{"formula": "TbN", "sg": "Fm3̄m", "xc": "DFT-PBE", "magnetic moment [μB/atom]": 3.0, "experimental value": "saturation moment per atom 3.15 μB (0 K)"}
{"formula": "TaVW2S8", "sg": "Pmm2", "xc": "PBE+D3(BJ)", "magnetic moment [μB/atom]": 0.1}
{"formula": "VNbC₂", "sg": "P6̄m2", "xc": "DFT (LDA)", "magnetic moment [μB/atom]": 0.0}
{"formula": "LiAlMn₄Se₈", "sg": "F4̄3m", "xc": "WC", "remark": "not the ground state", "magnetic moment [μB/atom]": 1.1}
{"formula": "CCTO (CaCu₃Ti₄O₁₂)", "case": "+1.5% (001) biaxial strain", "xc": "DFT-PBE", "magnetic moment [μB/atom]": 0.1}
{"formula": "MnCoPtNi", "sg": "Pmm2", "case": "+1% (100) biaxial strain", "xc": "DFT-PBEsol", "magnetic moment [μB/atom]": 1.5}
{"formula": "Bi₂RuFeO₆", "sg": "R3", "case": "-1% (0001) biaxial strain", "xc": "DFT-PBEsol", "magnetic moment [μB/atom]": 0.4}
{"formula": "RbVF3", "sg": "P63/mmc", "xc": "DFT-PBE", "magnetic moment [μB/atom]": 0.6}
{"formula": "FeB", "sg": "Pnma", "case": "-1% [001] uniaxial strain", "xc": "DFT-PBEsol", "magnetic moment [μB/atom]": 0.6, "experimental value": "unstrained FeB (Pnma): saturation moment per atom 0.56 μB (extrapolated to 0 K)"}
{"formula": "CaMnPb₂", "sg": "I4̄m2", "case": "+2% (001) biaxial strain", "xc": "DFT-PBE", "magnetic moment [μB/atom]": 0.0}
{"formula": "Fe₇Co₃Pd₃Ni", "sg": "P4mm", "case": "+3.6% (001) biaxial strain", "xc": "DFT-PBE", "magnetic moment [μB/atom]": 1.9}
{"formula": "Pt₅CoSi₂Ge", "sg": "Pm", "case": "+1% (001) biaxial strain", "xc": "DFT-PBEsol", "magnetic moment [μB/atom]": 0.1}
{"formula": "Fe", "sg": "Im-3m", "case": "started as bcc", "xc": "DFT-r2SCAN", "magnetic moment [μB/atom]": 2.6, "experimental value": "saturation moment per atom 2.22 μB (from saturation magnetisation)"}
{"formula": "Ba₄VO₆", "sg": "R3̄c", "xc": "DFT-r2SCAN", "magnetic moment [μB/atom]": 0.1}
{"formula": "Mn₃SnN", "sg": "R3̄m", "case": "+2.4% (0001) biaxial strain", "xc": "DFT-r2SCAN", "magnetic moment [μB/atom]": 0.0, "experimental value": "unstrained Mn3SnN (perovskite, Pm-3m): saturation moment per atom 0.396 μB (ferromagnetic, per Mn atom)"}
{"formula": "MnPtGa", "sg": "P6₃/mmc", "case": "ε_biax = -2.4% in the (0001) plane, all other strains zero", "xc": "optB86b-vdW", "magnetic moment [μB/atom]": 1.1, "experimental value": "unstrained MnPtGa (P63/mmc): saturation moment per atom 1.1 μB (single crystal, 2 K, SQUID-VSM magnetometry)"}
{"formula": "ScBi₂FeO₆", "sg": "R3", "case": "-1% (0001) biaxial strain", "xc": "PBEsol+U", "magnetic moment [μB/atom]": 0.5}
{"formula": "WVS₄", "sg": "P6̄m2", "case": "-0.5% (0001) biaxial strain", "xc": "PBE+D3(BJ)", "magnetic moment [μB/atom]": 0.1}
{"formula": "Fe₂AsSb", "sg": "Amm2", "xc": "DFT-r2SCAN", "magnetic moment [μB/atom]": 1.0}
{"formula": "Fe7Pt4Ni3", "sg": "Pm", "xc": "TPSS", "magnetic moment [μB/atom]": 1.6}
{"formula": "MnSnTa₂O₈", "sg": "C2/m", "case": "(001)-layered antiferromagnetic order", "xc": "DFT-PBEsol", "magnetic moment [μB/atom]": 0.0}
{"formula": "La₃Mn₂O₇", "sg": "Cmcm", "xc": "PBE+U", "magnetic moment [μB/atom]": 0.8}
{"formula": "Mn₆SSe₄Te", "sg": "P3m1", "xc": "DFT-PBEsol", "magnetic moment [μB/atom]": 2.4}
{"formula": "Cu₃MnO₃", "sg": "P4₂/mnm", "xc": "DFT-r2SCAN", "magnetic moment [μB/atom]": 0.6}